DFT results

GaS, ultrathin sheet / PBE+D3(BJ) / IP: 5.92 eV
MgAl<sub>3</sub> [Cmmm], +1.5% biaxial strain parallel to (001) / GGA-PBE / volume: 18.1 Å³/atom
VAlO3 [R-3] / revPBE / electron spin polarization in an energy window around E<sub>F</sub>: 100 % / highest spin magnetic moment among all atomic sites: 1.761 μ_B
Zr<sub>3</sub>GeO<sub>8</sub> [I-42m], uniaxial strain ε = -1% along [100] / GGA-PBE / volume: 11.1 Å³/atom; vs experiment: unstrained Zr3GeO8 (I-42m): volume 10.91 Å³/atom (diffraction)
GeSiN<sub>2</sub>O [Cc], +3% biaxial strain parallel to (010) / HSE06@PBE / calculated electronic band gap: 4.84 eV
BiNbO<sub>4</sub> [Cmmm] / optB88-vdW / electron band mass: 0.57 m₀
Ag<sub>2</sub>ZnO<sub>4</sub> [I4<sub>1</sub>/amd] / GGA-PBEsol / min. optical phonon freq. at Γ (imag. as negative): 68.54 1/cm
SnMoS<sub>4</sub>, ultrathin sheet, in-plane ε<sub>xx</sub> = ε<sub>yy</sub> = +1% / RPBE / density of states N(E) averaged over approximately E<sub>F</sub> ± 0.2 eV: 0.394 states/eV per atom
PtPdNi<sub>2</sub>Si<sub>4</sub> [Pm], uniaxial strain ε = +2.25% along [010] / r2SCAN meta-GGA / density of states N(E) averaged over approximately E<sub>F</sub> ± 0.2 eV: 0.215 states/eV per atom
MoFe2Al [I4/mmm], +0.75% biaxial strain in the (001) plane / GGA-PBEsol / lattice parameter a: 4.169 Å / cell parameter along the c axis: 5.659 Å / volumetric mass density: 7.922 g/cm3 / mean nearest-neighbor separation: 2.519 Å / shortest Fe nearest-neighbour distance: 2.519 Å / longest Fe bond length in the first coordination shell: 2.519 Å
TaV<sub>2</sub>C<sub>3</sub> [P-6m2] / SevenNet-l3i5 (machine-learned potential) / G<sub>VRH</sub>: 57.99 GPa / E<sub>VRH</sub>: 160.1 GPa / stiffness matrix element C11: 317.7 GPa / stiffness matrix element C12: 291.8 GPa / stiffness matrix element C13: 50.00 GPa / stiffness matrix element C33: 584.3 GPa
ordered In<sub>0.5</sub>Ga<sub>0.5</sub>S [R3m], +2% biaxial (0001) strain at constant perpendicular cell length / PBE+D3(BJ) / electron band mass: 0.15 m₀
LaPd2As2 [I4/mmm], +1.5% biaxial strain in the (001) plane / AM05 / density of states N(E) averaged over approximately E<sub>F</sub> ± 0.2 eV: 0.324 states/eV per atom
Hf<sub>3</sub>CN<sub>2</sub> [P-3m1], uniaxial strain ε = -1% along [0001] / GGA-PBE / density of states N(E) averaged over approximately E<sub>F</sub> ± 0.2 eV: 0.258 states/eV per atom
B2 ScRu [Pm-3m], -2.4% uniaxial strain along [001] / MACE-MPA-0 (machine-learned potential) / volume: 16.4 Å³/atom; vs experiment: unstrained ScRu (Pm-3m): volume 16.43 Å³/atom (diffraction)
ZrTi7N8 [C2/m], -1% biaxial strain in the (001) plane / vdW-DF-C09 / density of states N(E) averaged over approximately E<sub>F</sub> ± 0.4 eV: 0.390 states/eV per atom